Calculated properties

Mg2Cd2S3Se (No. 160), neutral magnesium monovacancy (next to 3 S and 1 Se), 32-atom supercell
functional: DD-RSH-CAM
remark: doubtful: the k-mesh, or the interpolation on it, may be too coarse
computed widest gap near the Fermi level: 2.013 eV
computed gap between filled and empty levels: 0.407 eV
net spin moment of the cell: 2 μB

ZnAl2SnO6 (No. 146), neutral zinc-on-aluminum antisite defect (site 2 of 2), 40-atom supercell
functional: DFT-HSE06
computed widest gap near the Fermi level: 4.202 eV
computed gap between filled and empty levels: 0.000 eV
net spin moment of the cell: 1 μB
largest spin moment on one atom: 0.136 μB

RbCu2Br3 (Cmcm), neutral Cu interstitial, 24-atom cell
functional: DFT-PBEsol
remark: doubtful: the moment doesn't fit the electron count, so bands are partly filled on this k-mesh
computed widest gap near the Fermi level: 0.969 eV
computed gap between filled and empty levels: 0.000 eV

Li2HfF6 (No. 162)
functional: DFT-HSE06
computed widest gap near the Fermi level: 9.923 eV
computed gap between filled and empty levels: 9.923 eV

BaNpP2O8 (No. 15), neutral barium monovacancy, 48-atom supercell
functional: HISS
computed widest gap near the Fermi level: 2.018 eV
computed gap between filled and empty levels: 2.018 eV
net spin moment of the cell: 10 μB
largest spin moment on one atom: 2.598 μB

Ga2Al2P3Sb (No. 156)
functional: ωB97X
computed widest gap near the Fermi level: 4.780 eV
computed gap between filled and empty levels: 4.780 eV

Fr2AgInCl6 (Fm-3m)
functional: DFT-HSE06
computed widest gap near the Fermi level: 2.612 eV
computed gap between filled and empty levels: 2.612 eV

delafossite ScCuO2 (R-3m), Sr substituting for Sc, 1 in 7
functional: DFT-PBEsol
computed widest gap near the Fermi level: 2.511 eV
computed gap between filled and empty levels: 0.000 eV
expt.: undoped ScCuO2 (3-layer polytype, R-3m): optical gap 3.88 eV (powder, UV-vis absorption spectra)